{"formula": "monoclinic Na5BiO5", "sg": "C2/m", "xc": "DD-r2SCANH", "calculated bandgap energy [eV]": 3.42}
{"formula": "triclinic MnZn2WO6", "sg": "P1", "case": "uud state", "xc": "HSE06", "calculated bandgap energy [eV]": 2.34}
{"formula": "monoclinic Mn2Au5", "sg": "C2/m", "case": "in the ferromagnetic phase", "xc": "LDA", "calculated bandgap energy [eV]": 0.00}
{"formula": "orthorhombic TiAu4", "sg": "Pnma", "case": "+1.5% isotropic strain within the (001) plane", "xc": "PBEsol", "calculated bandgap energy [eV]": 0.00}
{"formula": "orthorhombic In4GaAsSb4", "sg": "Imm2", "case": "+1.6% isotropic strain within the (001) plane", "xc": "rSCAN", "calculated bandgap energy [eV]": 0.00}
{"formula": "CdMn3Se2Te2", "sg": "R3m", "case": "at 1 GPa", "xc": "HSE06", "remark": "not the ground state; doubtful", "calculated bandgap energy [eV]": 0.93}
{"formula": "monoclinic Li2PbSnS2Se2", "sg": "P2", "case": "+1.5% (001) biaxial strain, out-of-plane dimension fixed", "xc": "HSE06", "calculated bandgap energy [eV]": 2.68}
{"formula": "tetragonal ScAg5As", "sg": "P4/mmm", "case": "-1% isotropic strain within the (001) plane", "xc": "LDA", "calculated bandgap energy [eV]": 0.00}
{"formula": "WSnS4", "sg": "Cm", "case": "on the lattice of WSnSe4", "xc": "HSE12+SOC", "calculated bandgap energy [eV]": 0.00}
{"formula": "tetragonal Rh3Ni3Cu2Al8", "sg": "P4/mmm", "xc": "HSE06", "calculated bandgap energy [eV]": 0.00}
{"formula": "trigonal FePb2C6As6", "sg": "P-31m", "xc": "HISS", "calculated bandgap energy [eV]": 0.00}
{"formula": "orthorhombic HfCoSi", "sg": "Pnma", "xc": "revTPSS", "calculated bandgap energy [eV]": 0.00}
{"formula": "orthorhombic MgCo2AsP", "sg": "Fmm2", "case": "I4mm-ordered", "xc": "HISS", "calculated bandgap energy [eV]": 0.00}
{"formula": "hexagonal V4ZnC2As", "sg": "P-6m2", "case": "+0.75% strain applied along the [11-20] axis", "xc": "HSE06", "calculated bandgap energy [eV]": 0.00}
{"formula": "monoclinic Ca5MgTe5S", "sg": "Cm", "case": "-1.5% isotropic strain within the (100) plane", "xc": "evGW0@r2SCAN", "calculated bandgap energy [eV]": 3.04}
{"formula": "Al2TeSe", "sg": "P3m1", "xc": "HSE06+D3", "calculated bandgap energy [eV]": 1.83}
{"formula": "hexagonal PbSe (lead monoselenide)", "sg": "P63mc", "xc": "LDA", "calculated bandgap energy [eV]": 0.00, "experimental value": "PbSe (Fm-3m): band gap 0.26 eV (295 K, optical absorption edge)"}
{"formula": "tetragonal CS2 (carbon bisulfide)", "sg": "P42/mnm", "case": "at 1.5 GPa", "xc": "r2SCAN0", "calculated bandgap energy [eV]": 4.10}
{"formula": "orthorhombic Co5PdAl6", "sg": "Cmmm", "case": "+1% strain applied along the [010] axis", "xc": "PBEsol", "calculated bandgap energy [eV]": 0.00}
{"formula": "triclinic C28H12F4N4O2S2", "sg": "P-1", "case": "at 1 GPa", "xc": "HSE06+D3(BJ)", "calculated bandgap energy [eV]": 0.75}
{"formula": "cubic Li3TaO4 (trilithium tantalate)", "sg": "I-43m", "xc": "HSE06", "calculated bandgap energy [eV]": 6.14, "experimental value": "Li3TaO4 (alloy, Fm-3m): band gap 4.65 eV"}
{"formula": "triclinic C20H14N4", "sg": "P-1", "xc": "GW (G0W0@r2SCAN)", "calculated bandgap energy [eV]": 3.86}
{"formula": "orthorhombic ThTeF2", "sg": "Pmmn", "xc": "B1WC", "calculated bandgap energy [eV]": 2.21}
{"formula": "layered hexagonal MgMoN2", "case": "+3% isotropic strain within the (0001) plane", "xc": "r2SCAN", "calculated bandgap energy [eV]": 0.33}
{"formula": "monoclinic FeSbTe", "sg": "P21/c", "case": "uniaxially strained by +2.25% along [100], zero transverse strain", "xc": "MS2", "calculated bandgap energy [eV]": 0.40}
{"formula": "monoclinic SnTeS4", "sg": "P2/m", "case": "applied [100]–[010] shear of +3%", "xc": "r2SCAN+D3(BJ)", "calculated bandgap energy [eV]": 0.88}
{"formula": "rhombohedral MoSi4C5", "sg": "R3m", "case": "+1% isotropic strain within the (0001) plane", "xc": "r2SCAN", "calculated bandgap energy [eV]": 0.00}
{"formula": "hexagonal TiSiC2", "sg": "P63mc", "xc": "SCAN", "calculated bandgap energy [eV]": 1.19}
{"formula": "orthorhombic BaSrRhH5", "sg": "Imm2", "case": "uniaxially strained by +2.4% along [100], zero transverse strain", "xc": "r2SCAN", "calculated bandgap energy [eV]": 0.65}
{"formula": "La2Zr2O7", "sg": "Fd-3m", "case": "+2% biaxial strain in the (001) plane", "xc": "HISS", "calculated bandgap energy [eV]": 6.33}
{"formula": "cubic V6OsCo", "sg": "Pm-3", "xc": "r2SCAN+rVV10", "calculated bandgap energy [eV]": 0.00}
{"formula": "rhombohedral LaClAt2", "sg": "R3m", "case": "+3% (0001) biaxial strain, out-of-plane dimension fixed", "xc": "TASK", "calculated bandgap energy [eV]": 2.58}